First-principles data

[DFT (r2SCAN)] AuCu3-type Sn₃Y (Pm3̄m, No. 221): volume per atom = 25.9 Å³ per atom
[DFT-PBEsol] Ti₂La₃N₃O₄ (I4̄m2, No. 119), at 12 GPa: volume per atom = 12.3 Å³ per atom
[rigid-ion Morse (force field)] α-lithia, at 8 GPa: volume per atom = 7.8 Å³ per atom [observed: Li2O (Fm-3m) at ambient pressure: volume 8.26 Å³/atom (diffraction)]
[PET-OMAD-S (machine-learned potential)] zirconium disilicide (Fddd, No. 70): volume per atom = 16.2 Å³ per atom [observed: ZrSi2 (Cmcm): volume 16.71 Å³/atom (diffraction)]
[DFT-PBEsol] ordered W₀.₅Mo₀.₅O₃ (P4mm, No. 99): volume per atom = 13.9 Å³ per atom
[PW91] zinc-blende AlAs (F-43m): volume per atom = 23.9 Å³ per atom [observed: volume 22.67 Å³/atom (diffraction)]
[BLYP] ordered PbTe₀.₅S₀.₅ (P4̄m2, No. 115): volume per atom = 44.9 Å³ per atom
[PET-OMAD-S (machine-learned potential)] TiZr2TaSi4 (Pmm2), +0.8% uniaxial strain along [010]: volume per atom = 16.2 Å³ per atom
[DFT-PBEsol] LaLi₂In intermetallic (Fm3̄m, No. 225), at 1 GPa: volume per atom = 21.2 Å³ per atom
[DFT (r2SCAN)] Na3LiI4 (P-43m): volume per atom = 41.1 Å³ per atom
[DFT-PBEsol] ScInY₂O₆ (scandium indium yttrium oxide) (R3, No. 146), -2% biaxial strain in the (10-10) plane: volume per atom = 12.8 Å³ per atom
[MACE-MPA-0+D3(BJ) (machine-learned potential)] CuGaBr₄ (copper gallium bromide) (C2/m, No. 12): volume per atom = 24.9 Å³ per atom